PBEsol predicts that ThCuPO (P4/nmm, no. 129) (ε<sub>biax</sub> = -1% in the (110) plane) has a reflectance (589 nm) of 42.92 %, a real part of the complex refractive index at 589 nm of 4.353, an imaginary part of the refractive index at 589 nm of 1.361, a real part of the complex refractive index at 193 nm of 2.606 and an imaginary part of the refractive index at 193 nm of 2.131.
PBEsol gives K<sub>2</sub>MgZrSe<sub>3</sub>S (P1, no. 1) a heat of formation of -1.36 eV per atom.
r2SCAN predicts that Zr<sub>4</sub>SiCdC<sub>2</sub> (P-6m2, no. 187) has a heat of formation of -0.77 eV per atom.
GFN1-xTB (tight binding) predicts that SnGeSi<sub>8</sub> (Imm2, no. 44) (under uniaxial strain of +1% in the [001] direction) has an energy relative to the unstrained structure of 0.547 meV per atom and a uniaxial stress (tension positive) of 0.766 GPa.
SG4 gives LaGa<sub>2</sub> (P6/mmm, no. 191) an average volume per atom of 23.0 A^3/atom. Measurements on it find a volume of 23.71 Å³/atom (diffraction).
r2SCAN gives MnFe<sub>2</sub>Pt<sub>2</sub>Pd (P4/mmm, no. 123) a magnetic moment per atom of 1.92 μB per atom.
SevenNet-0 (machine-learned potential) predicts that Mn<sub>3</sub>Cu<sub>2</sub>IrSi<sub>6</sub> (C2/m, no. 12) has a lowest zone-center optical phonon frequency (negative if imaginary) of 43.35 cm^-1.
MACE-MPA-0 (machine-learned potential) gives TaPt<sub>6</sub>Sb (P4/mmm, no. 123) a heat of formation of -0.41 eV per atom.
HSE06 predicts that HZO (HfZrO<sub>4</sub>) (Cmmm, no. 65) (under +1.5% shear between [100] and [001]) has a ⟨d<sub>NN</sub>⟩ of 2.082 Å, a shortest O nearest-neighbour distance of 2.078 Å and a longest center-to-vertex distance in the O coordination polyhedron of 2.104 Å.
LDA predicts that SiCl<sub>2</sub>F<sub>3</sub>I (Cmce, no. 64) (at 2 gigapascals) has a directionally averaged hole effective mass (harmonic mean) of 1.109 mₑ.
LDA predicts that Si<sub>4</sub>C<sub>3</sub>Ge (Pm, no. 6) (under +2.4% shear between [100] and [010]) has an electronic density of states near the Fermi level (within about 0.2 eV) of 0.125 states/eV per atom.
r²SCAN+D3(BJ)-ATM gives C<sub>7</sub>H<sub>3</sub>ClN<sub>2</sub>O<sub>2</sub> (P-1, no. 2) (at 3 gigapascals) an average volume per atom of 10.5 A^3/atom. In experiments on C7H3ClN2O2 (P-1) at ambient pressure, the volume is 12.91 Å³/atom (294 K, diffraction).